DFT results

At the MS0 level, ScTi2RuN (space group I4/mcm) shows a cell volume per atom of 14.4 Å³ per atom.
At the DFT-r2SCAN level, ZrSnO4 (space group Cmmm) shows a mass density of 6.037 g/cc, a mean nearest-neighbor separation of 2.077 angstrom, a lattice parameter a of 6.804 angstrom, a b lattice parameter of 6.872 angstrom, a c lattice constant of 3.223 angstrom and a mean distance d_avg of the 6 nearest atoms from the Zr site of 2.099 angstrom.
At the HISS level, VNb2 (space group I4/mmm) (in the unit cell of VW2) shows a density of states N(E) averaged over approximately EF ± 0.2 eV of 1.122 states/eV per atom and a ⟨vF⟩ of 5.161 10⁵ m/s.
According to HSEsol, NbNiPt (space group C2/c) (ε_biax = +1.5% in the (001) plane) has a calculated electronic band gap of 0.00 eV.
According to optB88-vdW, TaGeAs (space group I4mm) has a cell volume per atom of 17.1 Å³ per atom.
According to MACE-MPA-0 (machine-learned potential), FeRhNi4 (space group Amm2) has a lowest zone-center optical phonon frequency (negative if imaginary) of 132.8 cm^-1.
According to MACE-MPA-0 (machine-learned potential), MgLa2SiO6 (space group R-3) has a cell volume per atom of 11.3 Å³ per atom.
According to MS1, CsKLi2ZrS4 (space group P2) has a cell volume per atom of 28.5 Å³ per atom.
At the DFT (LDA) level, TiWSSe3 (space group P3m1) shows a density of states N(E) averaged over approximately EF ± 0.2 eV of 0.336 states/eV per atom.
According to DFT-PBEsol, ordered AlAs0.2Sb0.8 (space group R3m) has a bulk modulus K of 56 GPa.
According to r2SCAN+D3(BJ)-ATM, Lu2Si2O7 (space group C2/m) has an average high-frequency dielectric constant of 3.104 and a static refractive index n(0) averaged over directions of 1.762. Experiment gives Lu2Si2O7 (C2/m) a refractive index of 1.74 (Ce-doped).
At the DFT-r2SCAN level, Ga3B2Sb5 (space group Imm2) shows a cell volume per atom of 24.1 Å³ per atom.
At the DFT (LDA) level, Sn2O (space group P-3m1) shows a density of states N(E) averaged over approximately EF ± 0.2 eV of 0.436 states/eV per atom and a ⟨vF⟩ of 9.063 10⁵ m/s.
According to DFT-PBEsol, stannite-type CZTSe (remark: doubtful) has a directionally averaged lattice thermal conductivity κL at 300 K of 7.647 W/m-K, a 300 K lattice thermal conductivity (LTC) transverse to the c axis of 7.902 W/m-K, a lattice thermal conductivity in the c direction at 300 K of 7.137 W/m-K and an average κL at 300 K (isotopically pure) of 7.760 W/m-K. As measured, it has a thermal conductivity of 3.2 W/(m K) (stannite, 298 K).
At the PET-OMat-S (machine-learned potential) level, AlRuPdIn (space group F-43m) shows a longitudinal acoustic velocity (polycrystalline average) of 4.766 km s⁻¹, a transverse sound velocity vt of the polycrystalline aggregate of 2.094 km s⁻¹ and a Debye characteristic temperature from elastic data of 281.0 K.
At the PET-OMAD-S (machine-learned potential) level, W2GaC (space group R3m) shows a lowest zone-center optical phonon frequency (negative if imaginary) of 89.91 cm^-1.
According to DFT-PBEsol, Sc2RhZn (space group P4/mmm) has a lowest zone-center optical phonon frequency (negative if imaginary) of 120.8 cm^-1.
According to DFT-r2SCAN, reidite (zirconium silicate) (space group I41/a) (biaxially strained by +2.4% in the (001) plane, cell otherwise fixed) has a lowest zone-center optical phonon frequency (negative if imaginary) of 183.5 cm^-1.
At the DFT-PBEsol level, In6AlAsSb6 (space group Imm2) shows a ΔEf of -0.09 eV per atom.
At the PBEsol+DMFT level, ZrTiVO (space group Immm) shows a largest paramagnetic-state d-shell local moment at long times of 0.406 μB, a maximum instantaneous local moment of a d shell of 1.937 μB and a ratio of the quasiparticle effective mass to the band mass of 1.310.
At the DFT-PBEsol level, GeIn2S2Te2 (space group R3m) shows a density of states N(E) averaged over approximately EF ± 0.2 eV of 0.305 states/eV per atom.
At the BEEF-vdW level, Zn6S3Se2Te (space group P-4m2) shows a ΔEf of -0.73 eV per atom.
At the r2SCAN+rVV10 level, BaAg2SiSTe3 (space group Cm) shows a hole conductivity effective mass (directional harmonic mean) of 0.398 mₑ.
At the r2SCAN+D4 level, CaMg2P2O8 (space group R-3) shows a CBM effective mass of 0.44 mₑ.
According to DFT (LDA), NiPdSn (space group I4/mmm) has a ΔEf of -0.31 eV per atom.
According to DFT-PBEsol, Tl4As3Bi (space group P-43m) has a density of states N(E) averaged over approximately EF ± 0.2 eV of 0.149 states/eV per atom, a shear modulus (VRH average) of 13.93 GPa, a Young's modulus (Voigt–Reuss–Hill average) of 37.53 GPa, a second-order elastic constant C11 of 53.46 GPa, a second-order elastic constant C12 of 34.61 GPa and a second-order elastic constant C44 of 18.10 GPa.
At the DFT-PBEsol level, TaW2Mo5 (space group I4/mmm) shows a cell volume per atom of 15.7 Å³ per atom.
At the DFT-PBEsol level, Pt3CuAl2 (space group P3m1) (on the lattice of Ag3CuAl2) shows a density of states N(E) averaged over approximately EF ± 0.2 eV of 0.525 states/eV per atom.
According to DFT-PBEsol, La3Au3SbP2H3 (space group R3) (remark: doubtful: the gap is so narrow that the bands may be inverted) has a hole conductivity effective mass (directional harmonic mean) of 0.219 mₑ.
At the PET-MAD-S 1.6 (machine-learned potential) level, tetragonal strontium molybdate shows a cell volume per atom of 14.6 Å³ per atom. In experiments on it, the volume is 14.59 Å³/atom (diffraction).
According to DFT-HSE06, Ni5Pd (space group R32) has a calculated electronic band gap of 0.00 eV.
At the SCAN level, SrIrGa3 (space group I4mm) shows a ΔEf of -0.61 eV per atom.